Computed values

orthorhombic GeMo2Si3 (Amm2, #38), uniaxial strain ε = +1.6% along [100] / SevenNet-0 (machine-learned potential) / E(ε) − E(0): 1.368 meV atom⁻¹ / uniaxial stress (tension positive): 1.961 GPa
monoclinic Ag2CuSn (Pm, #6), uniaxial strain ε = +0.8% along [010] / GGA-PBE / average DOS within approximately ±0.4 eV of the Fermi level: 0.258 states/eV per atom / E(ε) − E(0): 0.247 meV atom⁻¹ / uniaxial stress (tension positive): 0.505 GPa
orthorhombic TaTiW6 (Pmmm, #47), (001) plane strained biaxially by -0.8% / EAM (force field) / average volume per atom: 16.1 Å³ per atom
cubic silver (Fm-3m, #225), at 1.5 GPa / LAK / average DOS within approximately ±0.2 eV of the Fermi level: 0.271 states/eV per atom / average band velocity magnitude at EF: 14.46 10⁵ m/s / direction-averaged Drude plasma frequency: 9.025 eV / direction-averaged ρλ: 8.987 10⁻¹⁶ Ω m²; vs measured: Ag (Fm-3m) at ambient pressure: plasma energy = 9 eV
orthorhombic S3SeW2 (Pmm2, #25), uniaxial strain ε = +1% along [001] / GFN1-xTB (tight binding) / E(ε) − E(0): 1.019 meV atom⁻¹ / uniaxial stress (tension positive): 1.854 GPa
hexagonal zirconium diselenide (P63/mmc, #194) / PBE+D3(BJ) / enthalpy of formation: -1.19 eV/atom
hexagonal AgIn (P-6m2, #187) / GGA-PBEsol / average volume per atom: 19.9 Å³ per atom
HfZr3O8 (Cmmm), on the lattice of HfSn3O8 / r²SCAN / calculated lowest direct bandgap: 4.301 eV
hexagonal close-packed aluminum, at 4.5 GPa / GGA-PBEsol / average volume per atom: 15.6 Å³ per atom; vs measured: Al (Fm-3m) at ambient pressure: volume = 16.60 Å³/atom (diffraction)
monoclinic NbW (P21/m, #11) / GGA-PBE / a: 2.802 angstrom / unit cell dimension b: 4.562 angstrom / c-axis lattice parameter: 5.383 angstrom / density: 13.56 g/cm^3 / nearest-neighbor distance averaged over all atoms: 2.780 angstrom / lattice angle β of the conventional cell: 99.89 degrees
A15 AlMo3, (001) plane strained biaxially by -1.2% / EAM (force field) / E(ε) − E(0): 6.296 meV atom⁻¹ / average in-plane normal stress (+ tensile, − compressive): -5.166 GPa
orthorhombic Ge9Pb (Imm2, #44) / MS2 (remark: doubtful: it includes the strain energy of another functional's geometry) / enthalpy of formation: 0.08 eV/atom
monoclinic AlInN6Sc4 (C2/m, #12) / PET-OMAD-S (machine-learned potential) / enthalpy of formation: -1.52 eV/atom
monoclinic AlInN4Sc2 (P2/m, #10) / PW91 / calculated energy gap: 1.44 eV
cubic perovskite cesium lead iodide / r²SCAN / calculated lowest direct bandgap: 1.531 eV
cubic CoMoNiTi (F-43m, #216) / PET-OMat-S (machine-learned potential) / enthalpy of formation: -0.05 eV/atom
rhombohedral Al2Cu5Pt (R-3m, #166), at 6 GPa / PET-OMAD-S (machine-learned potential) / average volume per atom: 12.0 Å³ per atom
tetragonal C2InMn6Sn (P4/mmm, #123) / LDA / net spin moment: 0.71 μ_B/atom
monoclinic MgN4Si2Zn (Pc, #7), applied [010]–[001] shear of +5.4% / PET-MAD-S 1.6 (machine-learned potential) / E(ε) − E(0): 11.04 meV atom⁻¹ / shearing stress: 6.276 GPa
Sb2Te2S (R3m) / PBE+D3(BJ) / harmonic mean of the directional hole effective masses: 0.191 m₀
orthorhombic HfO10Y4Zr (Amm2, #38) / GGA-PBE / conduction-band effective mass: 0.53 m₀
La3Cr5SnO14 (P321) / PBE+U / net spin moment: 0.65 μ_B/atom
tetragonal GaInS2 (I4/mcm, #140), initial space group P4/ncc / PET-OMAD-S (machine-learned potential) (remark: doubtful: it includes the strain energy of another functional's geometry) / relative total energy (P-6m2 phase taken as zero): -22.69 meV atom⁻¹
rhombohedral Mg4O6Pd (R-3c, #167) / GGA-PBE / density: 4.055 g/cm^3 / nearest-neighbor distance averaged over all atoms: 2.025 angstrom / a: 9.067 angstrom / c-axis lattice parameter: 10.34 angstrom / first-shell ⟨d⟩ at the Mg site: 2.401 angstrom
tetragonal MoNiTi2 (P4/mmm, #123) / EAM (force field) (remark: without LO-TO splitting) / ω_max(Γ): 256 cm-1
Pb8Cd2S5Te5 (Cm), -2% uniaxial strain along [100] / r²SCAN / conduction-band effective mass: 0.27 m₀
CdZn3O4 (Pm), +3% biaxial strain in the (001) plane / HSE06 / calculated lowest direct bandgap: 1.755 eV; vs measured: CdZn3O4 (alloy, P63mc): band gap = 2.46 eV (film, near-band-edge luminescence)
PtAl2 (P4/mmm) / revPBE / average DOS within approximately ±0.2 eV of the Fermi level: 0.430 states/eV per atom / isotropic shear modulus μ (Hill approximation): 44.56 GPa / E_VRH: 119.4 GPa / elastic stiffness constant C11: 217.3 GPa / elastic stiffness constant C12: 31.40 GPa / elastic stiffness constant C13: 116.4 GPa
tetragonal copper indium telluride (P4/mmm, #123) / GGA-PBE / density: 6.920 g/cm^3 / nearest-neighbor distance averaged over all atoms: 2.942 angstrom / a: 4.205 angstrom / c-axis lattice parameter: 5.883 angstrom / shortest interatomic distance involving Cu: 2.942 angstrom; vs measured: CuInTe2 (chalcopyrite, I-42d): density = 6.1 g/cm³
ZrO2 (Pbcn) / PBEsol0 / calculated energy gap: 6.59 eV; vs measured: ZrO2 (phase not stated): band gap = 5.8 eV (gate oxide)
LaYSb2 (P4/mmm) / HSE06 / calculated energy gap: 0.00 eV
rhombohedral AlGaIn2O6 (R3, #146), uniaxial strain ε = +2.25% along [0001] / GGA-PBE / average volume per atom: 11.4 Å³ per atom